VScBa2O6 [Fm-3m]; G0W0 with the Bethe-Salpeter equation (from r²SCAN); calculated G0W0+BSE optical gap: 2.11 eV; G0W0-BSE energy of the first direct exciton: 2.17 eV; calculated exciton binding energy included in the optical gap: 0.60 eV
Cu3La3Sb4 [I-43d]; G0W0 with the Wannier-Mott model (from r²SCAN) (remark: with the Wannier-Mott model standing in for that equation); calculated G0W0+BSE optical gap: 0.60 eV
AlBa2H7 [C2/c]; G0W0 with the Bethe-Salpeter equation (from r²SCAN) (remark: estimated for the indirect exciton, with the direct one at 4.58 eV); calculated G0W0+BSE optical gap: 4.44 eV
CaO; G0W0 with the Bethe-Salpeter equation (from r²SCAN) (remark: estimated for the indirect exciton, with the direct one at 6.34 eV); calculated G0W0+BSE optical gap: 5.89 eV [measured: band gap 6.9 eV (rocksalt)]
BiCaO2I [I4mm]; G0W0 with the Bethe-Salpeter equation (from r²SCAN) (remark: estimated for the indirect exciton, with the direct one at 3.78 eV); calculated G0W0+BSE optical gap: 3.46 eV
BaN2H4 [I4mm]; G0W0 with the Bethe-Salpeter equation (from r²SCAN) (remark: estimated for the indirect exciton, with the direct one at 4.50 eV); calculated G0W0+BSE optical gap: 3.80 eV
AlLiS2 [I-42d]; G0W0 with the Bethe-Salpeter equation (from r²SCAN); calculated G0W0+BSE optical gap: 5.27 eV; G0W0-BSE energy of the first direct exciton: 5.27 eV; calculated exciton binding energy included in the optical gap: 0.28 eV
CdMgK2Br6 [Pmn21]; G0W0 with the Bethe-Salpeter equation (from r²SCAN); calculated G0W0+BSE optical gap: 5.06 eV; G0W0-BSE energy of the first direct exciton: 5.09 eV; calculated exciton binding energy included in the optical gap: 0.62 eV
Rb2Se [P-62m]; G0W0 with the Bethe-Salpeter equation (from r²SCAN); calculated G0W0+BSE optical gap: 3.11 eV; G0W0-BSE energy of the first direct exciton: 3.11 eV; calculated exciton binding energy included in the optical gap: 0.32 eV
SnRb4Cl6 [R-3c]; G0W0 with the Bethe-Salpeter equation (from r²SCAN); calculated G0W0+BSE optical gap: 4.72 eV; G0W0-BSE energy of the first direct exciton: 4.82 eV; calculated exciton binding energy included in the optical gap: 1.39 eV
double perovskite Cs2AgInBr6 [Fm-3m]; G0W0 with the Wannier-Mott model (from r²SCAN) (remark: with the Wannier-Mott model standing in for that equation); calculated G0W0+BSE optical gap: 1.66 eV [measured: optical gap 2.36 eV (powder, diffuse reflectance)]
OsBa2H6 [Fm-3m]; G0W0 with the Bethe-Salpeter equation (from r²SCAN) (remark: estimated for the indirect exciton, with the direct one at 2.80 eV); calculated G0W0+BSE optical gap: 2.53 eV
ZrNCl [P213]; G0W0 with the Bethe-Salpeter equation (from r²SCAN) (remark: estimated for the indirect exciton, with the direct one at 3.72 eV); calculated G0W0+BSE optical gap: 3.27 eV [measured: ZrNCl (R-3m): band gap 2.5 eV]
TaCsCl6 [C2/c]; G0W0 with the Bethe-Salpeter equation (from r²SCAN); calculated G0W0+BSE optical gap: 3.46 eV; G0W0-BSE energy of the first direct exciton: 3.47 eV; calculated exciton binding energy included in the optical gap: 1.79 eV
K2Si4O9 [P63/m]; G0W0 with the Bethe-Salpeter equation (from r²SCAN) (remark: estimated for the indirect exciton, with the direct one at 7.75 eV); calculated G0W0+BSE optical gap: 7.38 eV
PbCs2O3 [Cmcm]; G0W0 with the Bethe-Salpeter equation (from r²SCAN); calculated G0W0+BSE optical gap: 2.66 eV; G0W0-BSE energy of the first direct exciton: 2.72 eV; calculated exciton binding energy included in the optical gap: 0.77 eV
γ-Mg2GeO4; G0W0 with the Bethe-Salpeter equation (from r²SCAN); calculated G0W0+BSE optical gap: 6.12 eV; G0W0-BSE energy of the first direct exciton: 6.12 eV; calculated exciton binding energy included in the optical gap: 0.45 eV [measured: Mg2GeO4 (spinel, Fd-3m): optical gap 5.1 eV (film, spectroscopic ellipsometry)]
BPO4 [P-43n]; G0W0 with the Bethe-Salpeter equation (from r²SCAN); calculated G0W0+BSE optical gap: 9.48 eV; G0W0-BSE energy of the first direct exciton: 9.48 eV; calculated exciton binding energy included in the optical gap: 1.26 eV
TaNa3S4 [P-43m]; G0W0 with the Bethe-Salpeter equation (from r²SCAN) (remark: estimated for the indirect exciton, with the direct one at 3.40 eV); calculated G0W0+BSE optical gap: 3.29 eV
NaCsSe [P4/nmm]; G0W0 with the Bethe-Salpeter equation (from r²SCAN) (remark: estimated for the indirect exciton, with the direct one at 3.85 eV); calculated G0W0+BSE optical gap: 3.74 eV